Q: What does HSE12s give for Al5PBi2Sb2 (R3m)?
A: The calculated energy gap is 0.40 eV.

Q: What does HSE06 give for GeZr2O6 (Cm) (with the lattice vectors of HfZr2O6)?
A: The calculated energy gap is 3.88 eV.

Q: What does r²SCAN give for chalcopyrite MgSiAs2 (I-42d) (-3% biaxial strain in the (110) plane, other dimensions held)?
A: The calculated energy gap is 1.31 eV.
Experimentally, unstrained MgSiAs2 (I-42d) has an optical gap of 1.83 eV (at an unstated temperature).

Q: What does HSE12s give for MoRuIrO6 (P3m1) (-0.5% equibiaxial strain in (0001))?
A: The calculated energy gap is 0.00 eV.

Task: estimate the optPBE-vdW result for Ti2TaNbRu4 (P4/mmm).
Answer: calculated energy gap 0.00 eV

Q: What does PBEsol give for GaAl2P2As (P3m1) (+2% uniaxial strain along [11-20], other dimensions held)?
A: The calculated energy gap is 1.21 eV.

Task: estimate the PBEsol result for Cs2RbRhF6 (R-3) (+2.25% shear strain between [11-20] and [0001]).
Answer: calculated energy gap 2.11 eV

Task: estimate the HSE12 result for MgSnSe2 (R-3m).
Answer: calculated energy gap 0.91 eV

Task: estimate the PBEsol result for Y2H2SOSe2 (Pm).
Answer: calculated energy gap 1.50 eV

Q: What does r²SCAN give for Mg2Cd5S7 (R3m)?
A: The calculated energy gap is 1.94 eV.

Q: What does HSE06 give for SiN2 (Pa-3) (+2% uniaxial strain along [111], other dimensions held)?
A: The calculated energy gap is 6.36 eV.

Task: estimate the rev-vdW-DF2 result for CaPdAg (Imma).
Answer: calculated energy gap 0.00 eV

Task: estimate the r²SCAN result for LaPt4Al3 (R-3m) (+0.75% equibiaxial strain in (11-20)).
Answer: calculated energy gap 0.00 eV

Q: What does HSE06+D3(BJ) give for ReMoS4 (Amm2)?
A: The calculated energy gap is 0.00 eV.

Task: estimate the HSE06 result for ordered CdS0.5Te0.5 (Pmn2_1) (under 1.5 GPa pressure).
Answer: calculated energy gap 1.27 eV

Task: estimate the WC result for TiNb3C4 (Pm-3m) (with the lattice vectors of Nb3CrC4).
Answer: calculated energy gap 0.00 eV

Q: What does WC give for GeSi2N4 (Fd-3m) (under 5 GPa pressure)?
A: The calculated energy gap is 3.39 eV.

Task: estimate the HSE06 result for LiC2O2 (C2/m) (+1% equibiaxial strain in (010)).
Answer: calculated energy gap 3.78 eV

Task: estimate the HSE06 result for Cs2KLuCl6 (Fm-3m).
Answer: calculated energy gap 6.58 eV

Q: What does TM give for Sr4Sb2O (I4mm) (+1.2% biaxial strain in the (001) plane)?
A: The calculated energy gap is 0.95 eV.

Task: estimate the HISS+SOC result for GeClBr (Pmn2_1).
Answer: calculated energy gap 3.08 eV

Q: What does AM05 give for CaOsO4 (I4_1/a)?
A: The calculated energy gap is 0.00 eV.

Q: What does HSE06 give for ordered Sn0.25Ge0.75 (Cm)?
A: The calculated energy gap is 0.00 eV.

Task: estimate the HSE06 result for SrPb3S4 (R-3m) (+0.5% uniaxial strain along [1-100]).
Answer: calculated energy gap 1.46 eV

Q: What does HSE06 give for RbKZnSn (P2_1/m) (ε_biax = +3.6% in the (001) plane, all other strains zero) (remark: doubtful: the k-points may have missed a band edge, or a crossing of bands)?
A: The calculated energy gap is 0.71 eV.

Task: estimate the HSE06 result for Pd5ZnAs (P4/mmm) (on the lattice of Pd5ZnP).
Answer: calculated energy gap 0.00 eV

Task: estimate the LDA result for TiCoPtGa (I-4m2) (at 2 GPa).
Answer: calculated energy gap 0.00 eV

Q: What does LDA give for MgZnO2 (Pmn21)?
A: The calculated energy gap is 1.76 eV.
Measurements on Mg0.5Zn0.5O (alloy) find a band gap of 4.5 eV (film, metastable solid solution).

Q: What does LDA give for SrIrSi (P4/nmm) (remark: doubtful: it relaxed to a cell whose proportions differ from the given one's by over 8%)?
A: The calculated energy gap is 0.00 eV.

Q: What does vdW-DF3-opt2 give for Rb3AgF4 (Immm)?
A: The calculated energy gap is 2.11 eV.

Task: estimate the r²SCAN result for InSe (indium monoselenide) (Pnnm).
Answer: calculated energy gap 1.24 eV
As measured, InSe (phase not stated) has a band gap of 1.26 eV (direct).

Q: What does HSE06 give for ordered Zn0.5Cd0.5Te (P-4m2) (1:1 superlattice)?
A: The calculated energy gap is 1.75 eV.